DFT results

- gray tin (tin): SCAN (remark: without LO-TO splitting) top zone-centre optical mode 182 1/cm; vs experiment: Sn (alpha (diamond cubic), Fd-3m): highest zone-centre phonon = 196.7 cm⁻¹ (film, 300 K, Raman mapping)
- 9R-barium ruthenate: revPBE (remark: without LO-TO splitting) top zone-centre optical mode 607 1/cm; vs experiment: highest zone-centre phonon = 625 cm⁻¹ (9-layer polytype, single crystal, 300 K, Raman scattering)
- zinc-blende ZnS in F-43m: vdW-DF3-opt2 (remark: without LO-TO splitting) top zone-centre optical mode 271 1/cm; vs experiment: highest zone-centre phonon = 276.9 cm⁻¹ (inelastic neutron scattering at room temperature)
- orthorhombic yttrium orthoferrite in Pnma: PBEsol, harmonic, on the crystal relaxed again in that (remark: without LO-TO splitting) top zone-centre optical mode 558 1/cm
- hexagonal close-packed zinc: PBE+D3 (remark: without LO-TO splitting) top zone-centre optical mode 171 1/cm; vs experiment: highest zone-centre phonon = 4.57 THz (hcp, 80 K, Γ3+ mode)
- rock salt potassium bromide in Fm-3m: r2SCAN-L (remark: without LO-TO splitting) top zone-centre optical mode 117 1/cm; vs experiment: KBr (Fm-3m): highest zone-centre phonon = 115 cm⁻¹ (film, far-infrared transmission)
- potassium lead chloride in P2_1/c: PET-OMat, harmonic, on a structure that the potential relaxed and DFT didn't (remark: it relaxed far from the starting structure; without LO-TO splitting) top zone-centre optical mode 205 1/cm
- NaNO2 in Imm2: HSEsol (remark: without LO-TO splitting) top zone-centre optical mode 1445 1/cm; vs experiment: highest zone-centre phonon = 1327 cm⁻¹ (powder, Raman)
- NaCl-type lanthanum monosulfide: r2SCAN+rVV10, harmonic (remark: without LO-TO splitting) top zone-centre optical mode 264 1/cm
- 1T-titanium diselenide: PBEsol (remark: without LO-TO splitting) top zone-centre optical mode 305 1/cm
- wurtzite BeO in P63mc: revPBE (remark: without LO-TO splitting) top zone-centre optical mode 847 1/cm; vs experiment: highest zone-centre phonon = 1097 cm⁻¹ (bromellite, Raman)
- aluminum titanium nitride (AlTi4N3) in P6_3/mmc: LAK (remark: without LO-TO splitting) top zone-centre optical mode 602 1/cm; vs experiment: highest zone-centre phonon = 592 cm⁻¹ (300 K, Raman scattering)